{"compound": "Ta2ZrVN4", "space_group": "P4mm", "method": "r²SCAN+rVV10", "remark": "not the ground state; doubtful", "density of electronic states g(E) within roughly 0.2 eV on either side of the Fermi level [states/eV per atom]": 0.491}
{"compound": "Co2AgGa2", "space_group": "P-3m1", "method": "DFT-PBEsol", "E_form [eV per atom]": 0.1}
{"compound": "HfRu2Si", "space_group": "Fm-3m, No. 225", "method": "hybrid DFT (HSE06)", "calculated E_g^dir [eV]": 0.930}
{"compound": "Mg2Zn2Se3Te", "space_group": "C2, No. 5", "system": "lattice fixed to that of Cd2Zn2Se3Te", "method": "DFT-PBEsol", "calculated band gap [eV]": 1.6}
{"compound": "ZrCo2Al", "space_group": "I4/mmm, No. 139", "method": "hybrid DFT (HSE06)", "calculated band gap [eV]": 0.0}
{"compound": "Ti2Sn", "space_group": "P63/mmc, No. 194", "method": "DFT-PBEsol", "V/N [Å3/atom]": 18, "experimental value": "volume 17.81 Å³/atom (diffraction)"}
{"compound": "ZnWO4 (zinc tungstate)", "space_group": "P2/c, No. 13", "method": "DFT (r2SCAN)", "minimum first-shell coordination distance d_min of W [Å]": 1.790, "longest W–X distance (X = first-shell neighbor) [Å]": 2.141}
{"compound": "Ga3Al2P3Sb2", "space_group": "Imm2, No. 44", "system": "(001)-plane biaxial strain: -2%", "method": "DFT-PBEsol", "frequency of the lowest Γ-point optical mode (negative values denote imaginary frequencies) [cm⁻¹]": 40.85}
{"compound": "ordered PbGe0.5Si3.5", "space_group": "Imm2, No. 44", "system": "lattice fixed to that of Sn2GeSi7", "method": "rev-vdW-DF2", "calculated band gap [eV]": 0.0}
{"compound": "ordered Sr0.25Ca0.75O", "space_group": "Pm-3m, No. 221", "method": "PET-OMat-S (machine-learned potential)", "V/N [Å3/atom]": 15}
{"compound": "SrLaNS", "space_group": "R3m", "method": "PET-MAD-S 1.6 (machine-learned potential)", "V/N [Å3/atom]": 22}
{"compound": "Ti2MoGa", "space_group": "P4/mmm, No. 123", "method": "hybrid DFT (HSE06)", "remark": "doubtful: it includes the strain energy of another functional's geometry", "E_form [eV per atom]": -0.4}
{"compound": "NiAs-type barium oxide", "space_group": "P63/mmc, No. 194", "system": "(10-10) biaxial strain, ε_∥ = +2%, ε_⊥ = 0", "method": "DFT (r2SCAN)", "average nearest-neighbour interatomic distance [Å]": 2.756, "minimum first-shell coordination distance d_min of O [Å]": 2.756, "longest O–X distance (X = first-shell neighbor) [Å]": 2.789}
{"compound": "Y2PdGe", "space_group": "Amm2, No. 38", "method": "DFT (LDA)", "density of electronic states g(E) within roughly 0.2 eV on either side of the Fermi level [states/eV per atom]": 0.502, "⟨v_F⟩ [10⁵ m/s]": 3.284}
{"compound": "CaPtAgGe2", "space_group": "F222, No. 22", "system": "lattice fixed to that of SrPtAgGe2", "method": "hybrid DFT (HSE06)", "remark": "without LO-TO splitting", "top zone-centre optical mode [cm⁻¹]": 217}
{"compound": "Sc3Bi2Se", "space_group": "Immm", "method": "optB86b-vdW", "density of electronic states g(E) within roughly 0.2 eV on either side of the Fermi level [states/eV per atom]": 0.441}
{"compound": "SrSbO2Cl", "space_group": "Cmcm", "method": "DFT-PBEsol", "directionally averaged hole effective mass (harmonic mean) [m0]": 2.471, "G_H [GPa]": 27.67, "E_VRH [GPa]": 70.88, "Poisson's ratio ν_H in the Hill approximation": 0.281, "longitudinal sound speed in the polycrystalline material [km s⁻¹]": 4.254, "transverse sound velocity v_t of the polycrystalline aggregate [km s⁻¹]": 2.348}
{"compound": "Cs2GeCl5Br", "space_group": "I4mm", "method": "DFT-PBEsol", "E_form [eV per atom]": -1.5}
{"compound": "HfWSe2Te2", "space_group": "P-6m2, No. 187", "system": "lattice fixed to that of VWSe2Te2", "method": "rVV10", "density of electronic states g(E) within roughly 0.2 eV on either side of the Fermi level [states/eV per atom]": 0.692}
{"compound": "Y2SnN2", "space_group": "I4/mmm, No. 139", "method": "AM05", "remark": "doubtful: it includes the strain energy of another functional's geometry", "E_form [eV per atom]": -1.2}
{"compound": "SrPdNiZn", "space_group": "R3m, No. 160", "method": "MACE-MPA-0 (machine-learned potential)", "E_form [eV per atom]": -0.3}
{"compound": "half-Heusler NbIrGe", "space_group": "F-43m", "system": "-1.5% uniaxial strain along [111]", "method": "hybrid DFT (HSE06)", "calculated E_g^dir [eV]": 1.923}
{"compound": "InGa2SbAs2", "space_group": "Imm2, No. 44", "method": "DFT (r2SCAN)", "V/N [Å3/atom]": 27}
{"compound": "Sn2Ge2Te7Se", "space_group": "P1, No. 1", "method": "PET-MAD-S 1.6 (machine-learned potential)", "transverse sound velocity v_t of the polycrystalline aggregate [km s⁻¹]": 1.307, "Debye temperature from elastic constants [K]": 132.0}